Calculated properties

| Formula | Symmetry | Case | experiment | Functional | Remark | Result |
|---|---|---|---|---|---|---|
| Mn2CoGa | R-3m | - | - | r2SCAN | - | mean atomic volume 13.0 A^3/atom |
| thallium nickel fluoride TlNiF4 | I41/a | - | - | r²SCAN+U | - | largest atomic magnetic moment 2.08 μB; volume magnetization μ_0M 0.00 T; ferromagnetic stabilization energy relative to the lowest competing magnetic order -5 meV per magnetic atom |
| EuLuO2(OH)2 | P21/m | - | - | r²SCAN+rVV10 | - | mean atomic volume 10.9 A^3/atom |
| calcium rhodium arsenide CaRh2As2 | I4/mmm | no spin | - | r2SCAN | - | shear elastic modulus 38 GPa; Young modulus 102 GPa |
| manganese hafnium tantalum oxide MnHfTa2O6 | Imm2 | - | - | r²SCAN+U | the magnetic order is undecided | largest atomic magnetic moment 4.31 μB; volume magnetization μ_0M 0.49 T; ferromagnetic stabilization energy relative to the lowest competing magnetic order 0.0 meV per magnetic atom |
| U-Au-Bi compound UAuBi2 | P4/nmm | - | saturation moment per atom 0.3125 μB (1.8 K, spontaneous magnetization along the easy axis) | r2SCAN | - | largest atomic magnetic moment 2.67 μB; volume magnetization μ_0M 0.00 T; abs(P(E_F)) 0.0 %; ferromagnetic stabilization energy relative to the lowest competing magnetic order -17 meV per magnetic atom |
| Re3S2Cl5 | I-4 | - | - | PBE | - | ΔE_f -0.67 eV/atom |
| zirconium oxide Zr2O3 | P42/nmc | - | - | PBE | - | magnetic moment 0.00 μB per atom |
| Ta5C2PS2 | P3m1 | - | - | r²SCAN+rVV10 | - | mass per unit volume 11.21 g cm⁻³; energy above the convex hull of competing phases 24 meV per atom; E_coh per atom 7.62 eV/atom; DOS at the Fermi level 0.22 per eV per atom |
| silver calcium fluoride AgCaF4 | I4/mcm | - | - | r2SCAN | - | magnetic moment 0.00 μB per atom |
| MoOBr2 | Immm | - | - | r²SCAN+U+rVV10 | - | largest atomic magnetic moment 1.10 μB; volume magnetization μ_0M 0.00 T; abs(P(E_F)) 0.0 %; ferromagnetic stabilization energy relative to the lowest competing magnetic order -11 meV per magnetic atom |
| MoO2Cl2 | Fmm2 | - | MoO2Cl2 (phase not stated): density 3.31 g/cm³ (290 K) | vdW-DF3-opt2 | - | mass per unit volume 3.18 g cm⁻³; energy above the convex hull of competing phases -37 meV per atom |
| Rb3SbSe3 | P213 | - | - | HSEsol | - | ΔE_f -1.05 eV/atom |
| Lu2O2Te | Pnma | no spin | - | r2SCAN | - | mass per unit volume 9.12 g cm⁻³; E_coh per atom 6.49 eV/atom |
| NaBiCd2Se4 | P-3m1 | - | - | DD-r²SCANH with spin-orbit coupling | - | E_g^dir − E_g (DD-r2SCANH) 0.22 eV |
| lithium hafnium nitride Li2HfN2 | P-3m1 | - | - | HSE06 | - | calculated energy gap 2.95 eV |